Calculated properties

Within DFT-r2SCAN, a neutral Ag vacancy (V_{Ag}) in Pt7Ag intermetallic (space group Fm-3m) (32-atom host supercell) is found to have a density of states N(E) averaged over approximately EF ± 0.4 eV of 1.131 states/eV per atom.
Al on the Ge site (Al_{Ge}) in Ga2Ge2O7 (space group C2/m) (1-in-6 replacement) was studied in HISS (remark: doubtful: the cell isn't fully relaxed), where its computed largest gap near EF equals 3.490 eV, its computed occupied-unoccupied gap equals 3.490 eV, its net spin magnetic moment per cell equals 1 Bohr magnetons and its maximum local spin moment equals 0.788 Bohr magnetons.
The (110) surface of AuSn4 (space group I41/a) (8.8 Å film) was studied in BEEF-vdW (remark: doubtful: it includes the strain energy of another functional's geometry), where its surface energy per unit area equals 0.4 J m-2.
Sc2VAsO8 (space group I-4m2) was studied in DFT-r2SCAN, where its electron effective mass m* equals 1.84 m_e.
A neutral O vacancy (V_{O}) in Ag2PO4 (space group I4/mmm) (28-atom host supercell) was studied in mBEEF, where its density of states N(E) averaged over approximately EF ± 0.4 eV equals 0.329 states/eV per atom.
Ga6S6Te2Se (space group C2/m) was studied in HSE06+D3(BJ), where its density of states N(E) averaged over approximately EF ± 0.4 eV equals 0.174 states/eV per atom.
Within DFT-PBEsol, the rubidium calcium zinc sulfide Rb2CaZn2S4 (space group C2/m) is found to have a Debye temperature (elastic) of 268.9 K.
BiSb5SeTe8 (space group Cm) was studied in r²SCAN+rVV10 (remark: doubtful: it includes the strain energy of another functional's geometry), where its formation enthalpy equals -0.2 eV/atom.
Within HSEsol, a neutral Rh vacancy in Nb7Rh (space group R-3m) (32-atom cell) is found to have a density of states N(E) averaged over approximately EF ± 0.4 eV of 0.775 states/eV per atom.
A (001)-oriented surface of gold tin antimonide AuSn4Sb (space group C2/c) (8.8 Å thin film) was studied in PET-OMAD-S (machine-learned potential), where its surface energy per unit area equals 0.4 J m-2.
Mo4AsP3 (space group Pm) was studied in DFT-PBEsol, where its density of states N(E) averaged over approximately EF ± 0.4 eV equals 0.588 states/eV per atom, its isotropic shear modulus μ (Hill approximation) equals 116.1 GPa, its VRH-averaged elastic modulus E equals 294.8 GPa, its highest zone-center phonon frequency of the computed cell equals 410.5 1/cm, its excess enthalpy over a mechanical mixture of Pnma MoAs and Pnma MoP equals 9.217 meV atom⁻¹ and its polycrystalline Poisson's ratio ν (Hill average) equals 0.269.
A (100) film of CuFeSb (about 8 Å thick, with Au for the outermost Cu) was studied in DFT-PBEsol, where its net magnetic moment μ equals 0.8 μB/atom.
Within DFT-PBEsol, a neutral N vacancy (V_{N}) in scandium zinc nitride Sc3ZnN (space group Imma) (30-atom host supercell) is found to have a computed occupied-unoccupied gap of 0.000 eV.
Within r²SCAN+rVV10, a (100)-oriented surface of CoPt2 intermetallic (space group I4/mmm) (5.4 Å thin film) is found to have a vacuum work function of 5.2 eV.
Within DFT-r2SCAN, a (10-10)-oriented surface of GdCuIn intermetallic (space group P-62m) (12.8 Å thin film) is found to have a density of states N(E) averaged over approximately EF ± 0.2 eV of 0.631 states/eV per atom, a near-EF spin polarization of 22.63 % and a maximum local spin moment of 7.386 Bohr magnetons.
Ti2TaCo intermetallic (space group P4/mmm) was studied in vdW-DF2, where its density of states N(E) averaged over approximately EF ± 0.4 eV equals 1.026 states/eV per atom.
Within DFT-HSE06, Cu4Zn2SiGeS8 (space group C2) (remark: doubtful: it includes the strain energy of another functional's geometry) is found to have an excess enthalpy over a mechanical mixture of I-4 Cu2ZnGeS4 and I-4 Cu2ZnSiS4 of 1.432 meV atom⁻¹.
Au on the Ag site (Au_{Ag}) (7-fold site) in lanthanum silver telluride LaAg8Te6 (space group R-3) (1-in-16 replacement) was studied in vdW-DF-C09 (remark: doubtful: it includes the strain energy of another functional's geometry), where its energy of substitution equals 0.1 eV.
Within DFT-r2SCAN, a (110)-oriented surface of Au2CuSn4 intermetallic (space group C2/m) (3.9 Å thin film) is found to have a surface energy per unit area of 0.6 J m-2.
Within WC, a (10-10)-oriented surface of Sr3PdSn3Bi2 intermetallic (space group P-62m) (14.1 Å thin film) is found to have a density of states N(E) averaged over approximately EF ± 0.2 eV of 0.321 states/eV per atom.
A (10-10)-oriented surface of ScPtNiGa intermetallic (space group P63mc) (10.8 Å thin film) was studied in MACE-MPA-0 (machine-learned potential), where its surface energy per unit area equals 1.8 J m-2.
A (10-10)-oriented surface of cesium vanadium molybdenum oxide CsVMo2O8 (space group P-3m1) (14.7 Å thin film) was studied in DFT-HSE06, where its valence band maximum below the vacuum level equals 5.4 eV.
Within AM05, the rubidium cobalt nickel sulfide Rb2CoNi2S4 (space group Fmmm) is found to have a maximum local spin moment of 0.869 Bohr magnetons.
In the lab, Al2Cu (I4/mcm) shows a volume of 14.96 Å³/atom (diffraction). Within DFT-PBEsol, θ-Al2Cu (space group I4/mcm) is found to have a V/N of 14 Å³/atom.